PBEsol predicts that Ta₃VO₁₀ in #6 (at 6 GPa) has a unit cell dimension a of 6.066 Å, a b of 3.692 Å, a lattice parameter c of 7.104 Å, a theoretical density of 7.877 g/cm³, a ⟨d_NN⟩ of 1.891 Å and a shortest O–neighbor distance in the first coordination shell of 1.829 Å.
PBE gives InAlN₂ in #33 (+1% uniaxial strain along [010]) a m_e* of 0.18 m_0.
r2SCAN predicts that Ge7Si5 in P3m1 (+3% biaxial strain in the (10-10) plane) has a lattice parameter c of 20.02 Å, a theoretical density of 3.976 g/cm³, a ⟨d_NN⟩ of 2.420 Å, a shortest Si–neighbor distance in the first coordination shell of 2.393 Å, a longest Si bond length in the first coordination shell of 2.479 Å and a strain along the (10-10) plane normal of -1.241 %.
GW (G₀W₀@PBE) predicts that MgZn₃O₄ in #6 (at 2 GPa) has a calculated smallest valence-to-conduction band gap at the same k-point of 2.492 eV. Experiment gives MgZn3O4 (alloy, P63mc) a band gap of 3.83 eV (film, optical absorption).
PBE gives TaGe in #216 a V/N of 25.0 Å3/atom.
PBE gives Cs₂BaZrS₄ in #164 (at 2 GPa) a unit cell dimension a of 4.026 Å, a lattice parameter c of 16.75 Å, a theoretical density of 4.397 g/cm³, a ⟨d_NN⟩ of 2.965 Å, a shortest Zr–neighbor distance in the first coordination shell of 2.676 Å and a longest Zr bond length in the first coordination shell of 2.676 Å.
revTPSS gives hexagonal chromium(II) telluride (remark: not the ground state) a total magnetic moment per atom of 0.00 μ_B/atom. Measurements on it find a saturation moment per atom of 1.2 μB (extrapolated to 0 K).
PBE predicts that BaNiAs in #198 has a formation energy per atom of -0.75 eV/atom.
PET-OMAD-S (machine-learned potential) gives ZrGeCSi in #156 a V/N of 18.1 Å3/atom.
PBEsol gives tantalum(V) oxide in #139 (at 5 GPa) a calculated band gap E_g of 1.67 eV. As measured, Ta2O5 (phase not stated) at ambient pressure has a band gap of 3.9 eV.
PBEsol gives Sr₂ZrSnO₆ in #87 (-0.8% uniaxial strain along [001]) a V/N of 13.5 Å3/atom.
PBEsol gives Al₄AsN₃ in #215 a V/N of 13.2 Å3/atom.
PBEsol gives rock salt zirconium mononitride in #225 an electronic DOS in a window of about ±0.2 eV centered on the Fermi energy of 0.322 states/eV per atom, a mean Fermi velocity ⟨v_F⟩ of 10.47 10⁵ m/s, a G_Hill of 161.0 GPa, a VRH Young's modulus of 403.3 GPa, a second-order elastic constant C11 of 591.8 GPa and a second-order elastic constant C12 of 111.8 GPa. In experiments on ZrN (Fm-3m), the shear modulus is 153 GPa (rock salt, average shear modulus), the Young's modulus is 500 GPa (cubic), the C11 is 471 GPa (295 K, neutron scattering) and the C12 is 88 GPa (295 K, neutron scattering).
MEAM (force field) predicts that L12 TiPt3 in Pm-3m (+2.4% biaxial strain in the (001) plane) has a V/N of 15.6 Å3/atom. Experiment gives unstrained TiPt3 (Pm-3m) a volume of 14.80 Å³/atom (diffraction).
PBE gives cubic zirconium oxide a m_e* of 0.83 m_0.
PBEsol gives CSi₃ in #115 (+0.75% shear strain between [100] and [001]) an electronic DOS in a window of about ±0.2 eV centered on the Fermi energy of 0.147 states/eV per atom, an E(ε) − E(0) of 0.278 meV/atom and a tangential stress of 0.814 GPa.
PBEsol predicts that InGa2AlSb4 in Pmm2 (-2.25% biaxial strain in the (100) plane) (remark: doubtful: the gap is so narrow that the bands may be crossed or inverted) has a calculated smallest valence-to-conduction band gap at the same k-point of 0.177 eV.
r2SCAN predicts that Mo in Im-3m has an electronic DOS in a window of about ±0.2 eV centered on the Fermi energy of 0.565 states/eV per atom, a mean Fermi velocity ⟨v_F⟩ of 8.281 10⁵ m/s, a G_Hill of 125.9 GPa, a VRH Young's modulus of 327.4 GPa, a second-order elastic constant C11 of 492.8 GPa and a second-order elastic constant C12 of 163.3 GPa. As measured, it has a shear modulus of 122.9 GPa (300 K, Hill average from single-crystal stiffnesses), a Young's modulus of 325 GPa (bcc), a C11 of 464.8 GPa (298 K, ultrasonic pulse superposition) and a C12 of 176 GPa (single crystal, 293 K, ultrasonic).
PBE0@PBE predicts that ZrSi2O6 in C222 (+4.5% biaxial strain in the (001) plane) has a calculated band gap E_g of 7.29 eV.
SevenNet-l3i5 (machine-learned potential) predicts that NbVN2 in Pmm2 (+1.6% biaxial strain in the (001) plane, other dimensions held) has a lowest optical-branch frequency at the BZ center (negative for an imaginary mode) of -101.2 1/cm.
r2SCAN gives AgCu2Al3 in Fmm2 a V/N of 14.7 Å3/atom.
WC gives Hf₃ZrO₈ in #25 (remark: doubtful) a m_h* (harmonic average over directions) of 1.242 m_0.
HSE06 gives Sc₅GaN₆ in #156 (on the lattice of In5GaN6) a calculated band gap E_g of 3.23 eV.
AM05 gives NiHfO₃ in #148 a m_e* of 2.16 m_0.
RPBE predicts that W₇Cr in #12 has a formation energy per atom of 0.04 eV/atom.
PBEsol gives MnFePd6 in Fm-3m (on the lattice of MnFeNi6) (remark: doubtful) an electron spin polarization in an energy window around E_F of 4.25 %.
PET-OMat-S (machine-learned potential) predicts that WVSi in #107 (remark: without LO-TO splitting) has a highest Γ-point phonon frequency of 353 1/cm.
PBE predicts that MoWN₂ in #164 has a unit cell dimension a of 2.859 Å, a lattice parameter c of 5.745 Å, a theoretical density of 12.57 g/cm³, a ⟨d_NN⟩ of 2.185 Å, a shortest W–neighbor distance in the first coordination shell of 2.182 Å and a longest W bond length in the first coordination shell of 2.182 Å.
PBEsol gives Fe2CoNi in I-4m2 (+2.4% uniaxial strain along [110]) an electronic DOS in a window of about ±0.2 eV centered on the Fermi energy of 0.903 states/eV per atom, a mean Fermi velocity ⟨v_F⟩ of 2.793 10⁵ m/s, an electron spin polarization in an energy window around E_F of -49.01 %, a maximum atom-resolved spin moment of 2.548 μ_B, an E(ε) − E(0) of 4.478 meV/atom and a uniaxial normal stress (compression negative) of 5.514 GPa.
PBEsol predicts that Na₂H₂OS in #6 (+1.6% uniaxial strain along [001], other dimensions held) has a calculated band gap E_g of 2.73 eV.
PBE predicts that TaNbC₂ in #8 (-1.5% uniaxial strain along [100]) has a V/N of 11.2 Å3/atom.
PBE+D3(BJ) gives In₂GaSe₄ in #156 an electronic DOS in a window of about ±0.2 eV centered on the Fermi energy of 0.447 states/eV per atom.